Q: What does DFT (PBEsol) give for a sheet of As5P (+1.5% biaxial strain in its plane) (remark: without LO-TO splitting)?
A: The highest phonon wavenumber at q = 0 (without LO–TO splitting) is 363 cm⁻¹.

Task: estimate the PET-OMat-S (machine-learned potential) result for tetragonal NbCo4Ag5 in P4/mmm.
Answer: formation enthalpy 0.4 eV atom⁻¹

Q: What does rVV10 give for monoclinic CoSeCl in C2/m (remark: doubtful)?
A: The CBM effective mass is 0.68 m0.

Q: What does r²SCAN+D3(BJ) give for monoclinic C18H10S2 in P21/c?
A: The minimum optical phonon frequency ω_min at the Γ point (imaginary modes negative) is 49.93 cm⁻¹.

In experiments on unstrained Mo2B (CuAl2 type (C16), I4/mcm), a = 5.54, c = 4.74 Å. In experiments on unstrained Mo2B (tetragonal, I4/mcm), the density is 9.26 g/cm³.
Q: What does r2SCAN meta-GGA give for tetragonal Mo2B in I4/mcm (+1.5% biaxial strain in the (100) plane)?
A: The c-axis length is 4.829 angstrom, the theoretical density is 9.043 g/cm3, the average nearest-neighbor distance ⟨dNN⟩ is 2.379 angstrom, the shortest Mo–neighbor distance in the first coordination shell is 2.379 angstrom, the first-shell Mo bond distance (max.) is 3.087 angstrom and the perpendicular strain ε⊥ along the (100) normal is -1.158 %.

Q: What does r2SCAN meta-GGA give for ZrS in P4/nmm (-2% uniaxial strain along [100])?
A: The electronic density of states near the Fermi level (within about 0.2 eV) is 0.629 states/eV per atom, the ⟨vF⟩ is 4.687 10⁵ m/s, the energy difference ΔE with respect to the unstrained lattice is 1.827 meV atom⁻¹ and the uniaxial stress (tension positive) is -1.681 GPa.

Q: What does DD-PBE0 give for orthorhombic PbMg2ZnTe4 in Pmm2?
A: The theoretical direct gap Eg,dir is 2.406 eV.

Q: What does SevenNet-l3i5 (machine-learned potential) give for monoclinic K2Li2RhO4 in C2/m?
A: The formation enthalpy is -1.4 eV atom⁻¹.

Task: estimate the r2SCAN meta-GGA result for 9R-BaRuO3 (-1% biaxial strain in the (0001) plane).
Answer: theoretical electronic band gap 0.0 eV

Task: estimate the HSE06 hybrid DFT result for tetragonal CuGaSnSe4 in I-4.
Answer: volume 25 A^3/atom

Task: estimate the EAM (force field) result for tetragonal Ti3Pd4 in I4/mmm (remark: without LO-TO splitting).
Answer: highest phonon wavenumber at q = 0 (without LO–TO splitting) 255 cm⁻¹

Q: What does TPSS give for Ru2CoNiSi4 in Cmmm (remark: doubtful: the average over energy may be far from the value at the Fermi level itself, and can even change the other way)?
A: The electronic density of states near the Fermi level (within about 0.2 eV) is 0.603 states/eV per atom.

Task: estimate the GLLB-SC result for monoclinic ZnBH5 in C2/c (remark: doubtful).
Answer: directional harmonic mean hole mass ⟨1/mh*⟩⁻¹ 2.121 m0

Q: What does r²SCAN+rVV10 give for trigonal Sn3S2Te4 in P3m1?
A: The volume is 29 A^3/atom.

Q: What does DFT (PBEsol) give for NbRu4Mo in C2/m?
A: The incompressibility is 282 GPa.

Q: What does HSE06 hybrid DFT give for In2AlPAs2 in P3m1 (at 1.5 GPa)?
A: The volume is 25 A^3/atom.

Task: estimate the MACE-MPA-0 (machine-learned potential) result for orthorhombic Pb2MgSe3 in Immm (+3% biaxial strain in the (001) plane, other dimensions held).
Answer: energy difference ΔE with respect to the unstrained lattice 14.88 meV atom⁻¹ and average of the two in-plane principal stresses (tension taken as positive) 2.737 GPa

Q: What does DFT (PBEsol) give for rhombohedral Mg2Zn2S3Te in R3m?
A: The directional harmonic mean hole mass ⟨1/mh*⟩⁻¹ is 0.369 m0.

Measurements on MgGeO3 (ilmenite, R-3) at ambient pressure find a density of 4.97 g/cm³.
Task: estimate the HSE06+D3 result for monoclinic MgGeO3 in P21/m (at 1 GPa).
Answer: unit-cell edge length a 5.517 angstrom, b lattice parameter 2.967 angstrom, c-axis length 7.335 angstrom, theoretical density 4.053 g/cm3, average nearest-neighbor distance ⟨dNN⟩ 1.782 angstrom and shortest O–neighbor distance in the first coordination shell 1.714 angstrom

Task: estimate the r²SCAN+D3(BJ) result for triclinic C12H14N4O6Zn in P-1.
Answer: minimum optical phonon frequency ω_min at the Γ point (imaginary modes negative) 35.73 cm⁻¹

As measured, Lu2V2O7 (Fd-3m) has an ordered moment of 0.95 μB (powder, for V, 5 K, SQUID saturation moment per V).
Task: estimate the DFT (PBEsol) result for pyrochlore Lu2V2O7 in Fd-3m (spins ferromagnetic).
Answer: electronic density of states near the Fermi level (within about 0.4 eV) 0.480 states/eV per atom, spin polarisation near the Fermi level 97.82 % and largest local magnetic moment (spin contribution) 1.001 Bohr magnetons

Task: estimate the DFT (PBEsol) result for La4Ni3PtO10 in P-1 (-2% biaxial strain in the (001) plane) (remark: doubtful).
Answer: energy difference ΔE with respect to the unstrained lattice 10.09 meV atom⁻¹ and average of the two in-plane principal stresses (tension taken as positive) -6.213 GPa

In the lab, unstrained FeSi (phase not stated) shows a saturation moment per atom of 0.1 μB (5 K, disordered alloy, per Fe atom, magnetisation measurements).
Q: What does vdW-DF2 give for monoclinic FeSi in P21/c (+1.6% uniaxial strain along [100])?
A: The total magnetic moment per atom is 0.4 Bohr magnetons per atom.

Task: estimate the r2SCAN meta-GGA result for cubic MnPtCuAl in F-43m (spins parallel).
Answer: volume 14 A^3/atom